Simulation summary

Mg₃Cd₂HgSe₆ [P3m1, #156], under 2 GPa pressure
functional: GGA-PBEsol
V/N: 26.3 Å3/atom

BaAg2Ge2 [I4/mmm]
functional: SevenNet-l3i5 (machine-learned potential)
V/N: 23.8 Å3/atom
experiment: volume 22.42 Å³/atom (diffraction)

ZnInPS [R3m]
functional: r²SCAN
V/N: 22.8 Å3/atom

BaPb₃O₄ [Cmmm, #65]
functional: r²SCAN
V/N: 18.6 Å3/atom

CuInSi₂O₆ [R3, #146]
functional: MACE-MPA-0 (machine-learned potential)
V/N: 10.2 Å3/atom

SrCaPb₂Se₄ [Imma, #74]
functional: HSE
V/N: 29.2 Å3/atom

Zr3Se2 [I4/mmm], at 3 GPa
functional: rVV10
V/N: 21.5 Å3/atom

Li₂SnTe₃ [Cc, #9]
functional: GGA-PBEsol
V/N: 31.7 Å3/atom

Sr₂Pd₄As₃Sb [P-4m2, #115]
functional: GGA-PBEsol
V/N: 20.3 Å3/atom

V₁₂Cr₂SiGe [Fm-3, #202]
functional: GGA-PBEsol
V/N: 12.8 Å3/atom

MnRhTe [F-43m]
functional: r²SCAN
V/N: 19.3 Å3/atom

CsUTiTe₅ [Pmma, #51], (001) in-plane biaxial strain of +2.4%
functional: GGA-PBEsol
V/N: 33.1 Å3/atom

Pt₂AgCu₃Al₂ [R3m, #160]
functional: SG4
V/N: 13.5 Å3/atom

Ag₅PO₄F₂ [Amm2, #38], -1.5% strain applied along the [100] axis
functional: SOGGA
V/N: 13.3 Å3/atom

Ti₂ZrRuN₄ [P-6m2, #187]
functional: r²SCAN
V/N: 10.5 Å3/atom

4H-Ge [P6₃/mmc, #194]
functional: GGA-PBEsol
V/N: 23.0 Å3/atom
experiment: Ge (Fd-3m): volume 22.64 Å³/atom (298 K, diffraction)